When Ni2La3N3P2 (I4/mmm, No. 139) is calculated with SevenNet-0 (machine-learned potential), the bulk modulus is 149 GPa.

When a (11-20) slab of Ni3PtFe4 (R3m, No. 160) (5.1 Å film) is calculated with DFT (r2SCAN) (remark: doubtful: the cells may differ in a second way, such as a distortion that only some of them made, so their differences needn't come from the stated change), the maximum site-projected spin moment is 3.274 Bohr magnetons.

When HgTlLiTe2 (C2/m, No. 12) is calculated with PET-OMAD-S (machine-learned potential), the cell volume per atom is 29.6 Å³ per atom.

When a (10-10) slab of Ga3Co2Ti3 (P-62m, No. 189) (22.8 Å film) is calculated with hybrid DFT (HSE06) (remark: doubtful: it includes the strain energy of another functional's geometry), the surface formation energy is 2.54 J/m2.

When a (10-11) slab of Sn3Pd3Mg2 (P6_3/mcm, No. 193) (10.9 Å film) is calculated with BEEF-vdW, the work function is 4.37 eV.

When a Lu atom occupying a La lattice site (next to 3 As, 2 Bi and 1 Sb) in La4As2SbBi (P2/m, No. 10) (1 in 16) is calculated with TM, the electronic DOS in a window of about ±0.4 eV centered on the Fermi energy is 0.203 states/eV per atom.

When Pt3V (phase not stated) is measured, the ordered moment is 1 μB (for V, 1.7 K, atomically ordered). When L12 Pt3V is calculated with DFT-PBEsol, the electronic DOS in a window of about ±0.4 eV centered on the Fermi energy is 1.012 states/eV per atom, the spin polarization around the Fermi energy is 66.96 % and the maximum site-projected spin moment is 1.443 Bohr magnetons.

We ran AM05 on S substituting for Br in Cs2MoBr6 (Fm-3m) (1 in 24) and found that its electronic DOS in a window of about ±0.4 eV centered on the Fermi energy is 0.374 states/eV per atom, its spin polarization around the Fermi energy is 97.53 %, its total magnetization of the cell is 7.001 Bohr magnetons and its maximum site-projected spin moment is 1.741 Bohr magnetons.

When an In atom occupying a Ti lattice site (site 2 of 3) in lithium hexatitanate (C2/m, No. 12) (1 in 12) is calculated with SevenNet-l3i5+D3(BJ) (machine-learned potential), the energy of substitution is 5.89 eV.

Measurements on TaSe2 (P63/mmc) find a volume of 21.67 Å³/atom (diffraction). We ran r²SCAN+D3(BJ) on tantalum diselenide (C2/m, No. 12) and found that its cell volume per atom is 22.0 Å³ per atom.

We ran hybrid DFT (HSE06) on Fe substituting for Mn in YMnCrSi2 (I-4m2) (1 in 5) (remark: doubtful: the run may have ended in a false, metastable or unconverged electronic or spin state) and found that its electronic DOS in a window of about ±0.4 eV centered on the Fermi energy is 0.254 states/eV per atom, its spin polarization around the Fermi energy is -3.11 % and its total magnetization of the cell is 1.534 Bohr magnetons.

In the lab, PdCaF4 (I4/mcm) shows a = 5.521, c = 10.57 Å (KBrF4 type). When PdCaF4 (I4/mcm, No. 140) is calculated with DFT (r2SCAN), the lattice parameter a is 5.529 angstrom and the unit-cell parameter c is 10.53 angstrom.